B3LYP gives Ba4Ru3O10 (Cmce) a site-resolved spin magnetic moment of Ru of 1.22 Bohr magnetons. Experiment gives Ba4Ru3O10 (Cmce) an ordered moment of 1 μB (for Ru, roughly, the largest, on the Ru at the trimers' ends). revTPSS gives pyrite-type RuO₂ a site-resolved spin magnetic moment of Ru of 0.00 Bohr magnetons. DFT-PBE gives 9R-BaRuO₃ a site-resolved spin magnetic moment of Ru of 0.63 Bohr magnetons. SCAN gives CsCl-type RuGa a site-resolved spin magnetic moment of Ru of 0.00 Bohr magnetons. revPBE predicts that layered perovskite Sr₂RuO₄ (#139) has a site-resolved spin magnetic moment of Ru of 0.61 Bohr magnetons.